At the GGA-PBE level, hexagonal FeCo2Ni in P-6m2 shows a net moment of 1.57 μB per atom.

At the GGA-PBEsol level, cubic hafnium nitride in Fm-3m (on the lattice of InN) (remark: doubtful) shows a Young's modulus (Hill average) of 315.1 GPa, an elastic constant C11 of 421.0 GPa, a Poisson's ratio (Hill average) of 0.231 and a longitudinal speed of sound in a polycrystal of 5.349 km/s. Measurements on unstrained HfN (Fm-3m) find a C11 of 679 GPa (295 K, neutron scattering). Measurements on unstrained HfN (cubic, Fm-3m) find a Poisson's ratio of 0.25. Measurements on unstrained HfN (rock salt, Fm-3m) find a Young's modulus of 411 GPa.